Simulation summary

crystal & symmetry & system & method & result & expt. \\
\hline
tetragonal spinel MnV$_{2}$O$_{4}$ & I4$_{1}$/a, No. 88 & u: 7.4, double counting: following, kelvin: 600 & PBEsol+DMFT at 600 K with U = 7.4 eV, paramagnetic & paramagnetic DMFT band gap 1.3 eV; maximum persistent local magnetic moment along one axis in the paramagnetic state (DMFT) 4.8 μ_B; max. local √⟨m_z²⟩ (DMFT) 4.85 μ_B & - \\
Li2SnCl6 & P-31c & - & r2SCAN meta-GGA & ΔE$_{f}$ -1.6 eV per atom & - \\
InSnGeTe & P$\bar{3}$m1, No. 164 & - & r2SCAN+rVV10 & ΔE$_{f}$ -0.2 eV per atom & - \\
Na$_{2}$PdH$_{6}$ & P$\bar{3}$m1, No. 164 & - & r2SCAN meta-GGA & atomic volume 12 Å^3/atom & - \\
K1 Mn1 O2 & P2_1/m, monoclinic & - & r2SCAN+U+rVV10 & ΔE$_{f}$ -2.0 eV per atom & - \\
CuI & P3m1 & - & HSE06+D3 & atomic volume 25 Å^3/atom & CuI (F-43m): volume 29.08 Å³/atom (diffraction) \\
NaHg$_{2}$O$_{2}$Cl & Cccm, No. 66 & - & r2SCAN+rVV10 & atomic volume 19 Å^3/atom & - \\
Na2BeSnS4 & Pc & - & r2SCAN meta-GGA & ΔE$_{f}$ -1.0 eV per atom & - \\